Simulation summary

formula & symmetry & system & theory & remark & computed minimum vertical band gap [eV] & measured \\
\hline
Al2AsSb & P3m1 & +2% biaxial strain in the (0001) plane, other dimensions held & DFT (PBEsol) & doubtful: the gap is so narrow that the bands may be crossed or inverted & 0.133 & - \\
HfZr2TiO8 & I-42m & - & GW (G₀W₀@PBE) & - & 5.447 & - \\
trigonal Ga$_{2}$CS & P3m1, No. 156 & on the lattice of Al2CS & WC & - & 1.513 & - \\
tetragonal zirconium diselenide (ZrSe$_{2}$) & P4$_{2}$/nmc, No. 137 & - & DFT-LDA & - & 0.371 & ZrSe2 (P-3m1): smallest direct gap = 1.61 eV \\
monoclinic Li$_{4}$SiGeO$_{6}$ & Cm, No. 8 & -2.4% uniaxial strain along [001] & HSE06@PBE & - & 6.455 & - \\
HgBr & I4/mmm & +0.8% uniaxial strain along [100] & HSE06@PBE & - & 3.352 & - \\
rhombohedral Cd$_{5}$S$_{4}$Se & R3m, No. 160 & - & DFT (PBEsol) & - & 0.526 & - \\
orthorhombic Al$_{3}$InB$_{4}$N$_{8}$ & Pmm2, No. 25 & on the lattice of GaAl3B4N8 & PBE+D3(BJ) & - & 0.868 & - \\
Sn2Ge3SiN8 & C2 & +1.2% biaxial strain in the (001) plane & PBE+D3 & - & 1.156 & - \\
trigonal Al$_{2}$ScYO$_{6}$ & P-3m1, No. 164 & - & DFT-LDA & - & 4.352 & - \\
hexagonal CuCs$_{3}$O & P6$_{3}$/mmc, No. 194 & +0.5% uniaxial strain along [1-100] & HSE06 hybrid DFT & - & 2.451 & - \\
rhombohedral CdZnGeSiO$_{6}$ & R3, No. 146 & +1% uniaxial strain along [0001] & HSE06@PBE & - & 4.355 & - \\